Calculated properties

Within HSE06 hybrid DFT, orthorhombic RuY2Si in Amm2 is found to have an average volume per atom of 21.7 Å^3/atom.
In the lab, Y2GeO5 (phase not stated) shows a refractive index of 1.848. Within r2SCAN meta-GGA, orthorhombic Y2GeO5 (yttrium oxyorthogermanate) in Cmc21 is found to have a lowest ω_opt(Γ) (< 0 if imaginary) of 85.11 1/cm, an ε∞ (isotropic average) of 3.736 and a polarization-averaged long-wavelength refractive index of 1.933.
hexagonal PbNi3 in P63/mmc was studied in GGA-PBEsol, where its E_f equals 0.10 eV per atom.
tetragonal Co4Mn3Ge in I4/mmm was studied in PET-OMat-S (machine-learned potential), where its E_f equals -0.16 eV per atom.
AgCuAl4 in R-3m (on the lattice of RuCuAl4) was studied in GGA-PBEsol, where its bulk resistivity at room temperature equals 5.3 μΩ-cm.
Within r²SCAN+D3(BJ), monoclinic ordered MoSe0.5Te1.5 in Pm (+1.5% [100] uniaxial strain) is found to have an a-axis length of 6.393 Å, a lattice constant b of 3.387 Å, a unit-cell parameter c of 6.916 Å, a D_calc of 7.250 g cm⁻³, a mean distance to the closest neighbouring atom of 2.641 Å and a minimum first-shell distance around Se of 2.496 Å.
Within r²SCAN+D4, LaCuSi in I-4m2 (remark: doubtful: it includes the strain energy of another functional's geometry) is found to have an E_f of -0.61 eV per atom.
Within r2SCAN meta-GGA, CsKLi2Sn2S4 in Cm is found to have a lowest ω_opt(Γ) (< 0 if imaginary) of 24.23 1/cm.
Within MACE-MPA-0 (machine-learned potential), tetragonal MnZnP in P4/nmm (remark: without LO-TO splitting) is found to have a highest Γ-point phonon frequency of 306 1/cm.
hexagonal GaNiTi in P-62m (biaxial ε∥ = -1%, (10-10) plane) was studied in GGA-PBEsol, where its density of states within about 0.2 eV of the Fermi energy equals 0.667 states/eV per atom, its strain energy Es equals 2.367 meV/atom and its average of the two in-plane principal stresses (tension taken as positive) equals -2.908 GPa.
monoclinic AsSAt in P21/m was studied in GGA-PBEsol (remark: doubtful), where its harmonic mean of the directional hole effective masses equals 0.192 m0.
In3Au6Bi2Sb in P1 was studied in HSE06 hybrid DFT, where its density of states within about 0.4 eV of the Fermi energy equals 0.323 states/eV per atom.
Within HSE06 hybrid DFT, hexagonal Ag2Sr2PAs in P-6m2 (3 GPa) is found to have a lowest ω_opt(Γ) (< 0 if imaginary) of 63.71 1/cm.
orthorhombic ordered Ta2.5Nb1.5Pt in Amm2 was studied in GGA-PBEsol, where its polycrystalline longitudinal elastic wave velocity vl equals 4.353 km/s, its polycrystalline shear wave velocity equals 1.921 km/s and its ΘD (elastic) equals 250.9 K.
Within rVV10, rhombohedral V2WS6 in R-3 is found to have a D_calc of 4.915 g cm⁻³, a mean distance to the closest neighbouring atom of 2.388 Å, an a-axis length of 5.625 Å, a unit-cell parameter c of 17.68 Å and a mean W-site bond distance (CN = 6) of 2.428 Å.
Within PET-OMat-S (machine-learned potential), NbWIrCu in Pmm2 is found to have an E_f of -0.09 eV per atom.
hexagonal NaYO2 (sodium yttrium oxide) in P63/mmc (-2% [11-20] uniaxial strain) was studied in PET-OMat-S (machine-learned potential), where its strain energy Es equals 3.519 meV/atom and its applied uniaxial stress (σ > 0 for tension) equals -3.942 GPa.
Within r2SCAN meta-GGA, hexagonal Ag2Au3Ba in P6/mmm is found to have an average volume per atom of 22.3 Å^3/atom.
tetragonal CuAuAl4 in I422 was studied in GGA-PBEsol, where its lowest ω_opt(Γ) (< 0 if imaginary) equals 86.95 1/cm.
rhombohedral ordered Ge0.5Si0.5C in R3m (5 GPa) was studied in HSE12s, where its calculated Eg (direct) equals 2.914 eV.
monoclinic CsCl2 in C2/m was studied in HLE16, where its calculated Eg (direct) equals 2.432 eV.
monoclinic ScYNaKSe4 in P2/m was studied in SOGGA (remark: doubtful), where its me* equals 0.65 m0.
Within r2SCAN meta-GGA, tetragonal CuTi4Sc in P4/mmm is found to have a bulk resistivity at room temperature of 63.2 μΩ-cm.
rhombohedral Al3In4As2P5 in R3m was studied in PET-OMat-S (machine-learned potential), where its average volume per atom equals 24.7 Å^3/atom.
Within r2SCAN meta-GGA, monoclinic ordered Mg0.75Zn0.25O in Pm is found to have an average volume per atom of 11.8 Å^3/atom.
Within r2SCAN meta-GGA, orthorhombic NiRu3 in Pmm2 is found to have an a-axis length of 2.691 Å, a lattice constant b of 4.176 Å, a unit-cell parameter c of 4.571 Å, a D_calc of 11.70 g cm⁻³ and a mean distance to the closest neighbouring atom of 2.577 Å.
Within r2SCAN meta-GGA, B2PSb in R3m (+4.5% biaxial strain in the (11-20) plane) is found to have an average volume per atom of 16.0 Å^3/atom.
Within MACE-MPA-0 (machine-learned potential), BaCdS2O8 in R-3 is found to have an E_f of -1.97 eV per atom.
Experiment gives Si (Ia-3) at ambient pressure a volume of 18.26 Å³/atom (diffraction). silicon-III (3 GPa) was studied in TPSS, where its average volume per atom equals 17.6 Å^3/atom.
Within GGA-PBEsol, monoclinic WNbTa4 in C2/m is found to have an average volume per atom of 17.2 Å^3/atom.
Within SOGGA, orthorhombic AlPdPt2 in Fmmm is found to have an average volume per atom of 14.3 Å^3/atom.
IBrCl2 in P-1 (at 4 GPa) was studied in DFT-LDA, where its lowest ω_opt(Γ) (< 0 if imaginary) equals 51.37 1/cm.